How well do first-principles methods describe rorisite (CaFCl)?

Melting point: measured: 1010 K (incongruent, decomposes to solid CaF2 and liquid); 736 °C, or 1009 K (incongruent, phase diagram study) | calculated: DFT-r2SCAN 929.7 K
Lattice constant a: measured: 3.894 Å (PbFCl type, single crystal, X-ray diffraction); 3.89 Å (rorisite); 3.9 Å (PbFCl type) | calculated: DFT-PBEsol 3.851 Å; DFT-PBE 3.906 Å; DFT-HSE06 3.881 Å; DFT-r2SCAN 3.878 Å
Lattice constant c: measured: 6.809 Å (PbFCl type); 6.81 Å (X-ray diffraction) | calculated: DFT-PBEsol 6.752 Å; DFT-r2SCAN 6.846 Å; DFT-HSE06 6.921 Å; DFT-PBE 6.963 Å
Volume: measured: 17.23 Å³/atom (diffraction) | calculated: DFT-HSE06 17.4 Å³/atom; SCAN 17.04 Å³/atom; DFT-PBEsol 16.67 Å³/atom; PET-MAD-S 1.6 (machine-learned potential) 17.17 Å³/atom; PET-OMat-S+D3(BJ) (machine-learned potential) 17 Å³/atom; DFT-r2SCAN 17.13 Å³/atom; r2SCAN0 17 Å³/atom; r2SCANh 17.08 Å³/atom; DFT (LDA) 15.9 Å³/atom; DFT-PBE 17.7 Å³/atom; r2SCAN+D3(BJ) 16.82 Å³/atom; SevenNet-l3i5 (machine-learned potential) 17.78 Å³/atom; optB88-vdW 17.06 Å³/atom; vdW-DF2 18.38 Å³/atom